ordered Sc₀.₇₅In₀.₂₅N (space group R3̄m), -0.8% biaxial strain in the (0001) plane
functional: DFT (PBE)
volume: 11.8 Å³ per atom

Ca₃Zr₃In₂C₂ (space group P4̄m2)
functional: DFT (PBEsol)
volume: 20.9 Å³ per atom

Zn2Ge3Sn3O8 (space group P4mm)
functional: rev-vdW-DF2
volume: 16.2 Å³ per atom

Ca₂AsCl (space group P3m1), +1.5% biaxial strain in the (0001) plane
functional: PET-MAD-S 1.6 (machine-learned potential)
volume: 30.5 Å³ per atom

cadmium(II) telluride (space group P6₃/mmc)
functional: MACE-MPA-0 (machine-learned potential)
volume: 29.1 Å³ per atom
measured: CdTe (F-43m): volume 34.01 Å³/atom (diffraction)

In4Se3S (space group P3m1)
functional: r2SCAN+D3(BJ)
volume: 28.8 Å³ per atom

NaCuO (space group I4/mmm)
functional: SevenNet-l3i5 (machine-learned potential)
volume: 15.5 Å³ per atom
measured: volume 15.27 Å³/atom (diffraction)

wurtzite indium(III) phosphide, +4.5% uniaxial strain along [0001]
functional: DFT (PBE)
volume: 27.1 Å³ per atom
measured: unstrained InP (F-43m): volume 25.03 Å³/atom (diffraction)

BaPd₂PAs (space group P4/mmm), +3% biaxial strain in the (001) plane
functional: DFT (PBE)
volume: 22.9 Å³ per atom

SnGe₇Si₄ (space group Cm), -0.75% biaxial strain in the (010) plane
functional: GFN1-xTB (tight binding)
volume: 23.9 Å³ per atom

titania (space group P3₂21), +1.2% biaxial strain in the (11-20) plane
functional: Buckingham (force field)
volume: 21.5 Å³ per atom
measured: unstrained TiO2 (P42/mnm): volume 10.41 Å³/atom (diffraction)

TbRhSi₃ (space group I4mm), -1.5% biaxial strain in the (001) plane
functional: CHGNet 0.3.0 (machine-learned potential)
volume: 17.0 Å³ per atom